First-principles data

## neodymium hexaboride (NdB₆) (Pm3̄m)
LDA results
energy of formation: -0.48 eV per atom
experiment: formation enthalpy -327 kJ/mol (at 298 K)

## ScCu₂ (I4/mmm)
HSE06 results
energy of formation: -0.25 eV per atom

## NaBrO3 (P213)
r2SCAN+rVV10 results
energy of formation: -0.66 eV per atom
experiment: formation enthalpy -334.1 kJ/mol (298.15 K, National Bureau of Standards evaluation of thermochemical measurements)

## Heusler Co₂MnGe
revTPSS results
energy of formation: -0.35 eV per atom
experiment: formation enthalpy -0.328 eV per atom (give or take 0.031, at 298 K, by direct synthesis calorimetry)

## Ni31Si12 (P321)
OFR2 results
energy of formation: -0.47 eV per atom
experiment: formation enthalpy -0.4459 eV/atom

## KAg₂SbS₃ (P1̄)
PBEsol results
energy of formation: -0.45 eV per atom

## caesium carbonate (Cs₂CO₃) (P2₁/c)
PBEsol results
energy of formation: -1.81 eV per atom
experiment: formation enthalpy -274.2 kcal/mol, or -1.982 eV/atom (298 K)

## Tb4GaSbS9 (Aea2)
optB88-vdW results
energy of formation: -1.70 eV per atom